| Compound | Space group | System | Method | Mean atomic volume [Å³ per atom] | experimental value |
|---|---|---|---|---|---|
| InSc₄YN₆ | #38 | biaxially strained by +1.2% in the (001) plane | MACE-MPA-0 (machine-learned potential) | 14.4 | - |
| MgCdSn2O6 | R3 | - | MACE-MPA-0 (machine-learned potential) | 12.5 | - |
| cubic SrSnO3 | Pm-3m | at 4 GPa | MACE-MPA-0 (machine-learned potential) | 13.5 | SrSnO3 (Pnma) at ambient pressure: volume = 13.07 Å³/atom (diffraction) |
| MoNbSnSe₆ | #156 | at 8 GPa | rev-vdW-DF2 | 19.9 | - |